Cs3Sc2Cl9 (R-3c): theory against experiment

Volume
- experiment: 30.13 Å³/atom (diffraction)
- experiment: 30.19 Å³/atom (diffraction)
- calculated, r2SCAN+rVV10: 29.2 Å³/atom